Computed values

TiPtSi (F-43m), -1.6% biaxial strain in the (001) plane by PW91 -> mean atomic volume 16.9 A^3/atom
MgZn5As4 (P-42m) by PET-OMAD-S (machine-learned potential) -> frequency of the lowest Γ-point optical mode (negative values denote imaginary frequencies) -58.18 cm^-1
cubic Ta₃Ga (Pm3̄n, no. 223) by BLYP -> DOS within ~0.2 eV of EF 1.480 states/eV per atom
orthorhombic Mg₃PAs (Pmm2, no. 25) by PBEsol -> unit-cell edge length a 4.231 Å, b 4.334 Å, cell parameter along the c axis 6.199 Å, density ρ 2.612 g/cc, mean nearest-neighbour distance 2.608 Å, minimum first-shell coordination distance d_min of As 2.642 Å
CdMg3O4 (P3m1) by r2SCAN -> computed lowest direct bandgap 1.604 eV
Pt2Mo-type VNi2 (Immm), +2% uniaxial strain along [100] by rev-vdW-DF2 -> DOS within ~0.2 eV of EF 0.900 states/eV per atom, average electron speed at the Fermi level 3.270 10⁵ m/s
hexagonal FeS (P6₃mc, no. 186) by PBE (remark: doubtful) -> DOS within ~0.2 eV of EF 1.045 states/eV per atom, average electron speed at the Fermi level 2.689 10⁵ m/s, relative total energy (P63/mmc phase taken as zero) 12.00 meV per atom
monoclinic NiCu (C2/m, no. 12), uniaxial strain ∥ [010]: +2.4%, transverse dimensions constant by LDA (remark: doubtful) -> DOS within ~0.2 eV of EF 1.054 states/eV per atom
tetragonal LaTaTe (P4/nmm, no. 129), under 8 GPa pressure by PBE -> DOS within ~0.2 eV of EF 1.441 states/eV per atom
hexagonal AuAg (P6̄m2, no. 187) by PET-OMat-S (machine-learned potential) -> ΔEf -0.05 eV/atom; vs experiment: Ag0.5Au0.5 (alloy, Fm-3m): formation enthalpy -0.95 kcal/mol (solid solution)
ilmenite-type MgSnO3 (R-3), -0.5% biaxial strain in the (0001) plane by PBEsol -> mean atomic volume 11.3 A^3/atom
GdRu2Ge2 (I4/mmm), +1% biaxial strain in the (001) plane by SevenNet-0 (machine-learned potential) -> mean atomic volume 18.5 A^3/atom
rhombohedral HfTa₂Nb₂N₅ (R3m, no. 160) by PET-OMat-S (machine-learned potential) -> C44 152.9 GPa
monoclinic WV₃SeTe₇ (Pm, no. 6) by r²SCAN+rVV10 -> density ρ 7.487 g/cc, mean nearest-neighbour distance 2.655 Å, unit-cell edge length a 6.346 Å, b 3.451 Å, cell parameter along the c axis 13.26 Å, angle between the a and c axes of the conventional cell 90.02 degrees
Na2O (Pn-3m) by WC -> computed lowest direct bandgap 0.661 eV
ZrHfO4 (P21/c) by r2SCAN -> mean atomic volume 12.7 A^3/atom
CdCl2-type NiCl₂, -4.5% (0001) biaxial strain by LDA -> largest atomic spin magnetic moment 1.370 Bohr magnetons, energy relative to the unstrained structure 35.44 meV per atom, mean in-plane stress (negative in compression) -7.130 GPa; vs experiment: unstrained NiCl2 (R-3m): ordered moment 2.11 μB (for Ni)
monoclinic GeSi₅N₈ (Pm, no. 6), +1.5% (010) biaxial strain by PET-MAD-S 1.6 (machine-learned potential) -> mean atomic volume 11.0 A^3/atom
Cr3InN4 (Pm-3m) by PBE (remark: not the ground state) -> density ρ 6.612 g/cc, mean nearest-neighbour distance 2.173 Å, unit-cell edge length a 4.346 Å, average of the 6 shortest interatomic distances from the Cr site 2.173 Å
hexagonal ZrC (P6₃/mmc, no. 194), under 5 GPa pressure by r²SCAN+rVV10+SOC -> mean atomic volume 12.7 A^3/atom; vs experiment: ZrC (Fm-3m) at ambient pressure: volume 12.98 Å³/atom (298 K, diffraction)
cubic BaSnO₃ (Pm3̄m, no. 221) by rSCAN (remark: without LO-TO splitting) -> highest-frequency Γ mode without LO–TO splitting 617 cm^-1; vs experiment: highest zone-centre phonon 723 cm⁻¹ (cubic perovskite, single crystal, LO3 mode, flux-grown, far-IR spectroscopy)
monoclinic ZnGaS₂Cl (P2/m, no. 10) by HSE06 -> computed band gap Eg 1.83 eV
NbTaC2 (P4/mmm) by r2SCAN -> DOS within ~0.2 eV of EF 0.322 states/eV per atom, average electron speed at the Fermi level 8.958 10⁵ m/s
NaScNi4Si2 (P-6m2) by PET-OMat-S (machine-learned potential) -> mean atomic volume 15.3 A^3/atom
cubic ZrIn₃N₄ (Pm3̄m, no. 221) by PBEsol -> K0 183 GPa
monoclinic MnZnS₂ (Cm, no. 8) by PBE -> net magnetization 0.00 Bohr magnetons per atom
Co5Ag6Cu (P3m1) by PBE -> mean atomic volume 14.6 A^3/atom
cubic BaTiO3 (Pm-3m) by GW (G0W0 from PBEsol) -> computed lowest direct bandgap 3.307 eV; vs experiment: band gap 3.41 eV (thermal gap from high-temperature equilibrium conductivity (above 600 C), conductivity minimum vs PO2)
monoclinic MnV₂O₆ (C2/c, no. 15) by PBE+U -> net magnetization 0.56 Bohr magnetons per atom
rhombohedral Cr₃ReSi₄ (R3, no. 146) by PBE (remark: doubtful) -> largest atomic spin magnetic moment 0.885 Bohr magnetons
alpha-Ti (P6₃/mmc, no. 194), (101̄0)-plane biaxial strain: -2.4%, cell clamped out of plane by GFN1-xTB (tight binding) -> energy relative to the unstrained structure 21.91 meV per atom, mean in-plane stress (negative in compression) -9.204 GPa
hexagonal Li₂ZnTiO₄ (P6̄m2, no. 187) by PET-OMat-S (machine-learned potential) -> mean atomic volume 10.8 A^3/atom